Simulation summary

r²SCAN predicts that orthorhombic Mn₃FeGe₂ (manganese iron germanide) (Amm2, no. 38) has an E_f of -0.1 eV/atom.
r2SCAN+rVV10 predicts that Bi4Te5S (C2/m) has an E_f of -0.3 eV/atom.
r²SCAN gives tetragonal PbLa₂O₂ (lead lanthanum oxide) (I4/mmm, no. 139) an E_f of -2.8 eV/atom.
r²SCAN predicts that Y2Pd4Zn3 (Cmce) has an E_f of -0.8 eV/atom.
r2SCAN+rVV10 predicts that CeNi (Cmcm) has an E_f of -0.2 eV/atom. In experiments on CeNi (Cmcm), the formation enthalpy is -60.6 kJ/mol (powder, high-temperature direct synthesis calorimetry).
HSE06 predicts that AgZn2GaS4 (I-42m) has an E_f of -0.8 eV/atom.
r²SCAN gives Co2MnSb (P4/mmm) an E_f of -0.1 eV/atom.
r²SCAN gives trigonal SrVTeO₆ (P3̄1c, no. 163) an E_f of -2.2 eV/atom.
r²SCAN gives ZnZrF6 (R-3) an E_f of -3.5 eV/atom.
r²SCAN gives orthorhombic Y-Ir-In compound Y₅Ir₂In₄ (Pbam, no. 55) an E_f of -0.8 eV/atom.
vdW-DF-cx predicts that monoclinic Mg₂GaPN₄ (Pc, no. 7) has an E_f of -0.9 eV/atom.
r2SCAN+U predicts that triclinic Sr₁₆Cu₇MnO₂₈ (strontium copper manganese oxide) (P1, no. 1) has an E_f of -2.3 eV/atom.
r2SCAN+rVV10 gives orthorhombic La-Pt-Zn compound La₃Pt₄Zn₄ (Immm, no. 71) an E_f of -0.9 eV/atom.
r2SCAN+D4 predicts that monoclinic ZrNb₂Te₆ (zirconium niobium telluride) (C2/m, no. 12) (nonmagnetic calculation) has an E_f of -0.7 eV/atom.
r2SCAN+rVV10 predicts that tetragonal CaLa₂Sb₂ (calcium lanthanum antimonide) (P4/mbm, no. 127) has an E_f of -1.3 eV/atom.
r2SCAN+rVV10 predicts that tetragonal PrCr₂Si₂C (P4/mmm, no. 123) has an E_f of -0.4 eV/atom.